## hafnium titanium zirconium oxide (HfTiZr2O2) in P1, at 6 GPa
HSE06 hybrid DFT results
volume: 14 Å³ per atom

## Sn4Ge3Si3 in Imm2, -1.5% biaxial strain in the (001) plane
GGA-PBEsol results
volume: 26 Å³ per atom

## intermetallic Nb4IrRhAl6 in P-3m1
GGA-PBEsol results
volume: 15 Å³ per atom

## Sc2Fe2Al in Immm
HSE06 hybrid DFT results
remark: doubtful
volume: 18 Å³ per atom

## intermetallic FePd4Ni4 in I4/mmm
GGA-PBEsol results
volume: 13 Å³ per atom

## intermetallic Mn2Co3Al in Cmmm, -1% uniaxial strain along [001]
GGA-PBEsol results
volume: 11 Å³ per atom

## SiSn in P6_3mc
PET-OMAD-S (machine-learned potential) results
volume: 27 Å³ per atom

## barium platinum arsenide (BaPt2As) in I-42d
r2SCAN meta-GGA results
volume: 28 Å³ per atom

## C14H24Ge2 in C2/m, at 4 GPa
rVV10 results
volume: 8 Å³ per atom

## MgHgS2 in Pmc21
SevenNet-l3i5 (machine-learned potential) results
volume: 25 Å³ per atom

## C11H6ClO3P in P-1, at 1.5 GPa
PET-MAD-S 1.6+D3(BJ) (machine-learned potential) results
volume: 10 Å³ per atom
experiment: C11H6ClO3P (P-1) at ambient pressure: volume 11.48 Å³/atom (143 K, diffraction)

## intermetallic AgCu3 in C2/m, +1.2% biaxial strain in the (001) plane
PET-MAD-S 1.6 (machine-learned potential) results
volume: 13 Å³ per atom

## HfZr2S3Se3 in Cm
rev-vdW-DF2 results
volume: 24 Å³ per atom

## barium tin oxide (Ba6SnO8) in Fm-3m, +3% biaxial strain in the (001) plane
r2SCAN meta-GGA results
volume: 22 Å³ per atom

## Ge3SnSe2Te2 in P4/mmm
GGA-PBEsol results
volume: 25 Å³ per atom

## Sn2Ge3Te5 in Immm
r2SCAN meta-GGA results
volume: 29 Å³ per atom